First-principles data

Compound, Symmetry, Case, expt., Functional, V/N [A^3/atom]
Pb₃CdSSe₃, R3m, -, -, SevenNet-l3i5 (machine-learned potential), 27.5
GaAl₃Sb₃As, Pmm2, -, -, PET-MAD-S 1.6 (machine-learned potential), 27.7
Rb₂RuO₂Cl₄, I4/mmm, -, -, LDA, 22.8
Ag₇Si, Fm3̄m, -, -, WC, 16.5
Au2InAlS2Se2, C2, -1% biaxial strain in the (010) plane, -, SevenNet-l3i5 (machine-learned potential), 25.5
AgHfNbO₅, C2/c, -, -, MACE-MPA-0 (machine-learned potential), 16.2
orthorhombic RuB₂, -, +0.5% isotropic strain within the (100) plane, unstrained RuB2 (Pmmn): volume = 8.97 Å³/atom (diffraction), r²SCAN, 9.0
sinoite (Si₂N₂O), -, -0.8% isotropic strain within the (100) plane, unstrained Si2N2O (Cmc21): volume = 11.70 Å³/atom (diffraction), GGA-PBEsol, 11.8
Al4PAsSb2, P3m1, -, -, PET-OMat-S (machine-learned potential), 26.0
In₂GaTe₂Se, P3̄m1, +1.5% isotropic strain within the (112̄0) plane, -, optPBE-vdW, 28.8
MgTaN2, R-3m, -, -, GGA-PBEsol, 10.3
Ag₂SnH₆, Fm3̄m, -, -, PET-OMat-S (machine-learned potential), 11.2
SnHfO₄, Pmmm, -, -, SG4, 12.3
NaLiCdO₂, C2/m, +1.5% isotropic strain within the (001) plane, -, GGA-PBEsol, 13.2
Hf₂NbAs, P4/mmm, -, -, HSE, 18.9
α-Ti, -, -, volume = 17.64 Å³/atom (diffraction), r²SCAN, 17.3
KAuCl₂, R3̄m, -, -, r²SCAN, 37.5
InAl₃P₂Sb₂, R3m, +1% isotropic strain within the (0001) plane, -, GGA-PBEsol, 26.3
Cu₃VS₂Te₂, Cmm2, -, -, PET-OMAD-S (machine-learned potential), 21.6
KSrHgAs, F4̄3m, -, -, WC, 28.6
ZrNi5, Cmmm, -, -, EAM (force field), 12.0
CrTiSi3C5, P3m1, -1% biaxial strain in the (0001) plane, -, CHGNet 0.3.0 (machine-learned potential), 10.8
RbKTl₂Ag₄Te₄, C2/m, -, -, GGA-PBEsol, 30.2
La₃In₂Ga, P3̄m1, +1.5% [112̄0] uniaxial strain, -, r²SCAN, 29.8